Simulation summary

rhombohedral Nb₂AuC [No. 166]
functional: r2SCAN-L
ΔHf: -0.5 eV per atom

rhombohedral Fe₂Pd₂Al [No. 166]
functional: DFT-HSE06
ΔHf: -0.5 eV per atom

tetragonal Ca₂PtSe [No. 123]
functional: DFT-r2SCAN
ΔHf: -1.5 eV per atom

monoclinic Rb₂LaBiS₄ [No. 10]
functional: r2SCAN+SOC
ΔHf: -1.5 eV per atom

Mg4PdAl [I422]
functional: DFT-r2SCAN
ΔHf: -0.3 eV per atom

orthorhombic CdPbSnS₃ [No. 31]
functional: DFT-HSE06
ΔHf: -0.5 eV per atom

Pb5S4Se [C2/m]
functional: DFT-r2SCAN
ΔHf: -0.7 eV per atom

orthorhombic Ni₂CuAl [No. 47]
functional: DFT-r2SCAN
ΔHf: -0.4 eV per atom
lab value: Ni2CuAl (alloy, Pm-3m): formation enthalpy = -155.6 kJ/mol (high-temperature direct reaction calorimetry)

trigonal SrMgAu₂In₂ [No. 164]
functional: optPBE-vdW
ΔHf: -0.5 eV per atom

rhombohedral YCuSe₂ [No. 166]
functional: DFT-HSE06
ΔHf: -1.4 eV per atom

rhombohedral Hf₂WAl₃ [No. 166]
functional: mBEEF
ΔHf: -0.4 eV per atom

hexagonal ZrAgSi [No. 187]
functional: DFT (LDA)
ΔHf: -0.4 eV per atom

ZrGe2O6 [P-31m]
functional: DFT-PBEsol
ΔHf: -2.3 eV per atom

trigonal CsLiZrF₆ [No. 149]
functional: SevenNet-0 (machine-learned potential)
ΔHf: -3.4 eV per atom

HfZrPt2Se4Te4 [C2/m]
functional: rVV10
ΔHf: -0.6 eV per atom

tetragonal KRb₃Sr₄Bi₄ [No. 107]
functional: DFT-PBEsol
ΔHf: -0.7 eV per atom